| Crystal | Symmetry | Case | Method | Remark | Result | lab value |
|---|---|---|---|---|---|---|
| antiperovskite Sc3AlC | Pm-3m | - | DFT (PBEsol) | - | vL (polycrystal) 8.319 km/s; transverse elastic wave velocity in the polycrystal 5.214 km/s; elastic Debye temperature θD 653.8 K | - |
| Ga2Al4P3As3 | P-4m2 | - | DFT (r2SCAN) | - | min. optical phonon freq. at Γ (imag. as negative) 68.33 1/cm; average lattice thermal conductivity at 300 K 37.75 W/(m·K); lattice contribution to the thermal conductivity normal to the c axis at 300 K 44.96 W/(m·K); phonon thermal conductivity along the c-axis at 300 K 23.31 W/(m·K); isotropic average of the lattice thermal conductivity tensor at 300 K in the absence of isotopic disorder 38.31 W/(m·K) | - |
| SrZn₅ | P6/mmm | in the SrPt₅ lattice | DFT (r2SCAN) | without LO-TO splitting | highest-frequency Γ mode without LO–TO splitting 189 1/cm | - |
| SnSi5 | I-4m2 | - | revPBE0 | - | calculated band gap 1.58 eV | - |
| ordered Si₀.₅Ge₀.₁₂₅Sn₀.₃₇₅ | R3m | - | hybrid DFT (HSE06) | without LO-TO splitting | highest-frequency Γ mode without LO–TO splitting 462 1/cm | - |
| Ga₃NPAs | Imm2 | - | hybrid DFT (HSE06) | - | calculated band gap 0.62 eV | - |
| TaMoSSe₃ | P3m1 | - | rVV10 | - | single-crystal elastic constant C33 56.38 GPa; single-crystal elastic constant C44 9.21 GPa; Hill-averaged Poisson ratio 0.276 | - |
| In₃PSb₂ | Imm2 | - | mTASK | - | electron band mass 0.04 m_e | - |
| Ru₂AlSi | Fm3̄m | uniaxial [110] strain of +0.5% | PET-OMat-S (machine-learned potential) | - | cell volume per atom 13.0 Å3/atom | - |
| YNi₂Al | P6₃/mmc | in the ScNi₂Al lattice | hybrid DFT (HSE06) | - | calculated band gap 0.00 eV | - |
| YScAg4 | Cmmm | - | hybrid DFT (HSE06) | - | density of electronic states g(E) within roughly 0.2 eV on either side of the Fermi level 0.333 states/eV per atom | - |
| VO₃ | R3̄m | - | MS-PBEl | - | net spin moment 0.00 μB per atom | - |
| Ni2Ga2Al | P-3m1 | +1% biaxial strain in the (0001) plane, other dimensions held | DFT (PBEsol) | - | min. optical phonon freq. at Γ (imag. as negative) 142.5 1/cm | - |
| Ru₄Cu₃NiP₄ | P4̄3m | - | BEEF-vdW | - | ΔEf -0.30 eV atom⁻¹ | - |
| ZrS2 | R-3m | +1% biaxial strain in the (0001) plane | evGW@r2SCAN | - | calculated band gap 2.14 eV | unstrained ZrS2 (P-3m1): band gap 1.82 eV |
| Rh₅Sb₃ | Cmmm | - | DFT (PBEsol) | - | min. optical phonon freq. at Γ (imag. as negative) -62.50 1/cm | - |
| MgTe | F4̄3m | uniaxial [001] strain of +1% | DFT (PBEsol) | - | static dielectric constant ε0 7.9 | unstrained MgTe (β, wurtzite, P63mc): static permittivity 6.1 |
| Ta₂MoPt | Fm3̄m | - | TM | - | density of electronic states g(E) within roughly 0.2 eV on either side of the Fermi level 1.021 states/eV per atom; average vF 3.761 10⁵ m/s | - |
| Zn₂Si | Fm3̄m | - | PET-OMAD-S (machine-learned potential) | - | vL (polycrystal) 4.275 km/s; transverse elastic wave velocity in the polycrystal 1.312 km/s; elastic Debye temperature θD 175.1 K | - |
| Cd₃MgS₃Se | P3m1 | - | hybrid DFT (HSE06) | - | calculated band gap 2.06 eV | - |
| NaAuTe | F-43m | - | DFT-LDA | - | cell volume per atom 23.5 Å3/atom | NaAuTe (P63/mmc): volume 25.54 Å³/atom (diffraction) |
| Ca₂Pd₂Si | Immm | in the La₂Pd₂Si lattice | rev-vdW-DF2 | - | calculated band gap 0.00 eV | - |
| ZnSiBi₂ | I4̄2d | - | vdW-DF-cx | - | density of electronic states g(E) within roughly 0.2 eV on either side of the Fermi level 0.055 states/eV per atom | - |
| Ca2Ni4B4ON | Cmmm | - | BEEF-vdW | - | cell volume per atom 10.8 Å3/atom | - |